| crystal | symmetry | case | theory | remark | volume per atom [Å3/atom] | measured |
|---|---|---|---|---|---|---|
| Cu1 Ga2 | P-3m1 | - | PET-OMat-S (machine-learned potential) | - | 15.7 | Cu1 Ga2 (P4/mmm): volume = 15.59 Å³/atom (diffraction) |
| C2 Mn1 Mo1 | P63/mmc | at 3 GPa | GGA-PBEsol | - | 9.0 | - |
| GaNbS2Se2 | P3m1 | - | PBE+D3(BJ) | - | 19.5 | - |
| copper gallium diselenide | I41/amd | - | GGA-PBE | - | 18.8 | CuGaSe2 (I-42d): volume = 21.76 Å³/atom (293 K, diffraction) |
| BaSrCu2O4 | Amm2 | +0.8% uniaxial strain along [100] | GGA-PBE | - | 16.1 | - |
| zirconium germanate | Pmn21 | - | GGA-PBE | - | 11.4 | ZrGeO4 (I41/a): volume = 10.41 Å³/atom (diffraction) |
| orthorhombic perovskite TiFeO3 | - | -1% equibiaxial strain in (100) | GGA-PBEsol | not the ground state | 9.7 | unstrained TiFeO3 (R-3): volume = 10.53 Å³/atom (diffraction) |
| γ-CuI | F-43m | -1.5% biaxial strain in the (111) plane | GFN1-xTB (tight binding) | - | 29.2 | unstrained CuI (F-43m): volume = 27.74 Å³/atom (diffraction) |
| Hf1 N7 Nb2 Ti4 | R3m | - | GGA-PBE | - | 10.3 | - |
| ordered Ba0.5Ca0.5HfO3 | P4/mmm | - | GGA-PBEsol | - | 13.9 | - |
| La1 O6 Rb1 Sr1 Te1 | F-43m | - | GGA-PBE | - | 16.0 | - |
| ordered WSi0.5Ge0.5 | C2/m | - | optB88-vdW | - | 15.5 | - |